Formula; Space group; System; experimental value; Method; Mean atomic volume [A^3/atom]
NaMg4As3; R-3m; -; -; optB86b-vdW; 23
bixbyite indium oxide; -; -1.2% biaxial strain in the (001) plane; unstrained In2O3 (Ia-3): volume = 12.94 Å³/atom (diffraction); r2SCAN; 13
Cs2KLuCl6; Fm-3m; -; -; optB88-vdW; 33
Y2Si3Al3; Pmmm, no. 47; -; -; HSE06; 18
Ca2Zn2OSe2F2; I4/mmm, no. 139; -; -; r2SCAN; 16
MgCdSc8Zr2; I4/mmm, no. 139; +0.8% biaxial strain in the (110) plane; -; r2SCAN+D3(BJ); 23
cobalt digermanide; Fm-3m, no. 225; -; -; r2SCAN; 15
laitakarite (Bi4Se3); -; -; volume = 30.08 Å³/atom (diffraction); GFN1-xTB (tight binding); 27
In2STe2; Imm2, no. 44; -; -; PBEsol; 32
MgPd5As; P4/mmm, no. 123; -; -; r2SCAN+D3(BJ); 15
Sc2ZrZnCu2Al3; Amm2, no. 38; -; -; r2SCAN; 17
Ga4AlAs3N2; C2, no. 5; at 8 GPa; -; PBEsol; 16